Ce2Pd2Pb (P4/mbm): calculated and measured properties

Lattice constant c
- measured: 3.867 Å (diffraction)
- calculated, DFT-r2SCAN: 3.741 Å

Volume
- measured: 24.20 Å³/atom (diffraction)
- calculated, DFT-r2SCAN: 24.37 Å³/atom
- calculated, DFT-PBEsol: 22.59 Å³/atom
- calculated, PET-OMat-S (machine-learned potential): 23.92 Å³/atom

Lattice constant a
- measured: 7.911 Å (diffraction)
- calculated, DFT-r2SCAN: 7.904 Å